Calculated properties

| Formula | Symmetry | System | Theory | Remark | Result | measured |
|---|---|---|---|---|---|---|
| Na2Ta5N8 | P2/c | - | r²SCAN | - | bulk modulus B 175 GPa | - |
| Sn₁₃Ge₄ | Fd-3m | - | r²SCAN | - | V/N 37 Å³/atom | - |
| Fe₅Cs₄Ge₇O₂₄ | P-1 | - | r2SCAN+U | - | enthalpy of formation -1.8 eV atom⁻¹ | - |
| (20-1) Pt₇Ni₄ surface | P-1 | - | r²SCAN | - | surface energy γ 1.7 J m⁻² | - |
| α-gallium sesquioxide | R-3c | - | r²SCAN | - | electron band mass 0.26 m₀ | Ga2O3 (alpha (corundum, rhombohedral), R-3c): electron mass 0.297 m_e (film, in the basal plane, infrared ellipsometry) |
| BaSiN₂ | R3 | - | HSE | - | calculated band gap 1.9 eV | BaSiN2 (Cmce): band gap 4.1 eV (powder, diffuse reflectance) |
| CaSmNi2Ga2 | P4mm | (001) surface | r²SCAN | - | surface energy γ 0.6 J m⁻² | - |
| MoWO₆ | R3 | - | r2SCAN+U | - | magnetic moment per atom 0.0 Bohr magnetons per atom | - |
| Ir₈Ag₈O₂₇ | P-4m2 | - | r²SCAN | - | bulk modulus B 159 GPa | - |
| RbReO4 | Pbcn | - | r2SCAN+rVV10 | - | bulk modulus B 21 GPa | RbReO4 (I41/a): bulk modulus 19.5 GPa (synchrotron powder XRD in a diamond-anvil cell) |
| KNaSnS3 | Pnma | (001) surface | r²SCAN | - | VBM depth below vacuum 3.4 eV | - |
| PtBaRa | P3m1 | - | r2SCAN+rVV10 | - | D_calc 6.72 g/cc; energy relative to competing phases -1 meV per atom; cohesive energy E_c 3.97 eV atom⁻¹; electronic DOS g(E_F) 0.42 per eV per atom | - |
| Co₂TcO₇H₃ | R-3 | - | r2SCAN+U+rVV10 | - | D_calc 3.83 g/cc; energy relative to competing phases 5 meV per atom | - |
| TaHoPr₂N₄ | C2/c | - | GGA-PBEsol | - | enthalpy of formation -1.5 eV atom⁻¹ | - |
| TiHfSr₃BaO₈ | Amm2 | lanthanum substitutional on strontium (LaSr) | r2SCAN, against HSE06's band edges | - | dopant donor ionization energy E_C − E_D 0.26 eV; energy separation between the deepest defect level and the nearest band edge 0.26 eV | - |
| TiNiSi-type SnPdLa | - | hydrogen at an interstitial site (Hᵢ) | r²SCAN | - | single-atom hydrogen binding energy in the host 0.29 eV; ΔV_rel(H_i) 2.1 Å^3; change in the cell's net magnetic moment due to a single hydrogen interstitial 0.00 μB | - |
| aluminium nitride (AlN) | Fm-3m | - | r2SCAN+rVV10 | - | CB to CB+1 separation ΔE at the CBM k-point 0.39 eV; minimum splitting between the top two valence bands near the VBM 0.00 eV; m_h* along the lightest direction 0.98 m₀; effective hole mass m_h* along the direction of largest mass 0.98 m₀; depth of the highest opposite-spin valence state below the valence band maximum 0.00 eV; energy separation to the next band at the valence band maximum 0.00 eV | - |
| TlIn5GaO9F3 | P1 | - | r2SCAN+rVV10 | - | G 55 GPa; Young's modulus of elasticity 148 GPa | - |
| Mo₁₄V₁₄O₇₆Te | R3 | - | r2SCAN+rVV10 | - | magnetic moment per atom 0.0 Bohr magnetons per atom | - |
| (011) CuRh₇Ge₈ surface | Pm | - | r²SCAN | on the first side of (011), nearest to Rh | ΔE‡_diss from H₂(g) (r²SCAN) 0.07 eV | - |
| In₃SbAs₂ | Cmc2₁ | - | the study of doping limits (r2SCAN+rVV10, against HSE06's band edges) | - | p-type doping limit above the VBM -0.74 eV; n-type Fermi-level pinning position below the conduction band edge -0.96 eV | - |
| BiSn₂Sr | R-3m | - | r2SCAN+rVV10 | - | D_calc 7.31 g/cc; energy relative to competing phases 50 meV per atom; cohesive energy E_c 3.29 eV atom⁻¹; electronic DOS g(E_F) 0.41 per eV per atom | - |
| (110) AlCuLu₂ surface | P4/mmm | - | r²SCAN | - | surface energy γ 1.3 J m⁻² | - |
| MnPd6Pb | R-3m | - | r²SCAN | - | enthalpy of formation -0.3 eV atom⁻¹ | - |